Simulation summary

Formula	Symmetry	System	Functional	Remark	Calculated Eg [eV]	lab value
NbO4Tl	P2/c	-	GW (G0W0@HSE06)	-	3.97	-
Ga2AlP2As	I-4m2	at 1 GPa	B3PW91	-	2.56	-
TiP2O6F2	P-3m1	+1.5% biaxial strain in the (0001) plane, other dimensions held	DD-RSH-CAM	-	6.55	-
ITl	P2_1/m	-	LDA (VWN)	-	1.86	ITl (Cmcm): band gap = 2.8 eV
Pb4SSe2Te	P2/m	-1.6% biaxial strain in the (001) plane	DFT-HSE06	-	0.41	-
AuO2Rb5Te	P4/mmm	on the lattice of Rb5AgO2Te	DFT-HSE06	-	2.32	-
AsKNa2	Fm-3m	on the lattice of KNa2Sb	DFT (LDA)	doubtful: the gap is so narrow that the bands may be crossed or inverted	0.13	-
InMg2Zr	C2/m	-	DFT-HSE06	-	0.00	-
F2N2Zn	C2/m	-	r2SCAN+D3(BJ)	-	5.54	-
Cd2InKS2Se2	Fmm2	-	DFT-HSE06	doubtful: it relaxed to a cell whose proportions differ from the given one's by over 8%	1.99	-
Ba2O6TiZr	Fm-3m	-	DFT-HSE06	-	3.87	Ba2O6TiZr (alloy, Pm-3m): band gap = 3.3 eV (diffuse reflectance)
S6Sn3Te2Ti	P3m1	-4.5% uniaxial strain along [11-20]	r2SCAN+SOC	-	0.00	-